How well do first-principles methods describe Pb8O3(B2O5)(BO3)2 (Aea2)?

Volume. Calculations give 16.35 Å³/atom with DFT-r2SCAN. Measurements give 15.97 Å³/atom (296 K, diffraction).